Task: estimate the HSE result for trigonal RuMoSi4C6 (space group P3m1, #156).
Answer: formation energy per atom 0.13 eV atom⁻¹

Task: estimate the r2SCAN+SOC result for tetragonal Zr2Al (space group I4/mcm, #140).
Answer: formation energy per atom -0.37 eV atom⁻¹

Q: What does PET-MAD-S 1.6 (machine-learned potential) give for tetragonal CuAg2Al (space group I4/mmm, #139)?
A: The formation energy per atom is -0.01 eV atom⁻¹.

Q: What does LDA give for ScAu3Al2 (space group P4/mmm)?
A: The formation energy per atom is -0.57 eV atom⁻¹.

Q: What does r2SCAN+D3(BJ)-ATM give for monoclinic strontium molybdate (space group C2/c, #15)?
A: The formation energy per atom is -2.72 eV atom⁻¹.
As measured, SrMoO4 (I41/a) has a formation enthalpy of -370.3 kcal/mol, or -2.676 eV/atom (298 K).

Task: estimate the LDA result for monoclinic K2NaInBr4 (space group P2/m, #10) (remark: doubtful: it includes the strain energy of another functional's geometry).
Answer: formation energy per atom -1.59 eV atom⁻¹

Q: What does r2SCAN+D3(BJ)-ATM give for trigonal HfZrInN (space group P-3m1, #164)?
A: The formation energy per atom is -1.21 eV atom⁻¹.

Task: estimate the PET-OMat-S (machine-learned potential) result for tetragonal In2GaAlN4 (space group I-4, #82).
Answer: formation energy per atom -0.45 eV atom⁻¹

Task: estimate the GGA-PBEsol result for orthorhombic V2CSi (space group Pmn21, #31).
Answer: formation energy per atom -0.41 eV atom⁻¹

Q: What does MACE-MPA-0 (machine-learned potential) give for cubic MgHfPtZn (space group F-43m, #216)?
A: The formation energy per atom is -0.65 eV atom⁻¹.

Task: estimate the WC result for orthorhombic Ti2PtRuSi2 (space group Pmn21, #31) (remark: doubtful: it includes the strain energy of another functional's geometry).
Answer: formation energy per atom -0.95 eV atom⁻¹

Q: What does GGA-PBEsol give for tetragonal Au4Sc (space group I4/m, #87)?
A: The formation energy per atom is -0.59 eV atom⁻¹.
Experiment gives it a formation enthalpy of -286.5 kJ/mol, or -0.5939 eV/atom (high-temperature direct synthesis calorimetry).

Q: What does optB88-vdW give for CuSn2GaO4 (space group C2/m)?
A: The formation energy per atom is -1.39 eV atom⁻¹.

Task: estimate the HSE result for monoclinic SnMoS4 (space group Cm, #8) (remark: doubtful: it includes the strain energy of another functional's geometry).
Answer: formation energy per atom -0.29 eV atom⁻¹

Task: estimate the MS1 result for monoclinic Hf2TeSe3 (space group Cm, #8) (remark: doubtful: it includes the strain energy of another functional's geometry).
Answer: formation energy per atom -1.22 eV atom⁻¹

Task: estimate the HSE result for hexagonal Hf3PtAl3Si2 (space group P-62m, #189) (remark: doubtful: it includes the strain energy of another functional's geometry).
Answer: formation energy per atom -0.78 eV atom⁻¹

Q: What does RPA@r2SCAN give for rhombohedral Y2SeH4 (space group R-3m, #166)?
A: The formation energy per atom is -1.12 eV atom⁻¹.

Task: estimate the LDA result for cubic Ti3Ge (space group Pm-3m, #221) (remark: doubtful: it includes the strain energy of another functional's geometry).
Answer: formation energy per atom -0.45 eV atom⁻¹

Task: estimate the LDA result for rhombohedral CsNa2ScCl6 (space group R3, #146).
Answer: formation energy per atom -2.15 eV atom⁻¹

Task: estimate the LDA result for rhombohedral Sc2YAlO6 (space group R-3, #148).
Answer: formation energy per atom -3.67 eV atom⁻¹

Task: estimate the r²SCAN result for hexagonal TiPdAs (space group P-62m, #189).
Answer: formation energy per atom -0.79 eV atom⁻¹

Q: What does SCAN give for CuSi2P3 (space group Imm2) (remark: doubtful: it includes the strain energy of another functional's geometry)?
A: The formation energy per atom is -0.27 eV atom⁻¹.

Q: What does r2SCAN+SOC give for orthorhombic Cs2AgAs (space group Cmcm, #63)?
A: The formation energy per atom is -0.49 eV atom⁻¹.

Q: What does GGA-PBEsol give for tetragonal Ga3BP4 (space group P-4m2, #115)?
A: The formation energy per atom is -0.25 eV atom⁻¹.